Formula & Symmetry & System & Functional & Remark & Result & expt. \\
\hline
Au$_{2}$CsRbS$_{4}$ & P4/m & - & DFT-PBEsol & - & mean electron mass 0.57 electron masses & - \\
K$_{8}$Na$_{3}$Tl$_{13}$ & R$\bar{3}$m & neutral vacancy on the Tl sublattice (next to 5 K, 1 Na and 6 Tl), supercell size: 24 atoms & r2SCAN+SOC & doubtful: the average over energy may be far from the value at the Fermi level itself, and can even change the other way & density of states within about 0.4 eV of the Fermi level 0.338 states/eV per atom & - \\
CaAg2In & - & (10-10) film, about 8 Å thick (on the ordered crystal's own axes), with Cd for the outermost Ag & DFT-PBEsol & - & work function 3.42 eV & - \\
CoPt (11$\bar{2}$0) surface & R3m & t$_{film}$ = 6.7 Å & BEEF-vdW & - & net moment 1.11 μB per atom & - \\
Sc4Sb2PS & P2/m & neutral Sb vacancy (site 1 of 2), 32-atom cell, from the pure elements & DFT-HSE06 & doubtful: it includes the strain energy of another functional's geometry & defect formation energy 2.75 eV & - \\
BMg$_{2}$ & C2/m & S substitutional on B, substitution level 1/18 & DFT-HSE06 & - & substitution energy 0.86 eV & - \\
MoW$_{5}$ & P4/mmm & - & DFT-HSE06 & - & density of states within about 0.4 eV of the Fermi level 0.344 states/eV per atom & - \\
AuBiCuIn (11$\bar{2}$0) surface & P3m1 & t$_{film}$ = 8.7 Å & DFT-HSE06 & - & density of states within about 0.2 eV of the Fermi level 0.472 states/eV per atom & - \\
BiMg$_{14}$Mn & P$\bar{6}$m2 & neutral vacancy on the Mg sublattice (next to 12 Mg), supercell size: 32 atoms & DFT-HSE06 & - & density of states within about 0.4 eV of the Fermi level 0.386 states/eV per atom; spin polarisation near the Fermi level -6.18 %; net spin moment of the cell 8.147 μB; largest spin moment on one atom 4.606 μB & - \\
S$_{3}$TeZn$_{4}$ & Amm2 & - & TASK & - & calculated widest gap near the Fermi level 2.079 eV; calculated gap between filled and empty levels 2.079 eV & - \\
zircon GdO$_{4}$V & - & - & SevenNet-l3i5 (machine-learned potential) & - & volume 14.3 Å³ per atom & volume = 13.86 Å³/atom (293 K, diffraction) \\
PdS$_{6}$Ta$_{2}$ & C2/m & - & r2SCAN+D3(BJ)+SOC & - & density of states within about 0.4 eV of the Fermi level 0.098 states/eV per atom & - \\
AuCuLa$_{2}$ (100) surface & Pmn2$_{1}$ & t$_{film}$ = 9.3 Å & DFT-r2SCAN & - & work function 3.09 eV & - \\
Pd$_{2}$SnTi (100) surface & I4/mmm & t$_{film}$ = 6.4 Å & rev-vdW-DF2 & doubtful: it includes the strain energy of another functional's geometry & surface energy 1.56 J/m² & - \\
gray antimony (Sb) & - & - & DFT-PBEsol & doubtful: the k-mesh, or the interpolation on it, may be too coarse & density of states within about 0.4 eV of the Fermi level 0.178 states/eV per atom & - \\
N$_{3}$Ti$_{2}$Zr & P$\bar{3}$m1 & Bi substitutional on Zr, substitution level 1/8 & mBEEF & - & density of states within about 0.4 eV of the Fermi level 0.397 states/eV per atom & - \\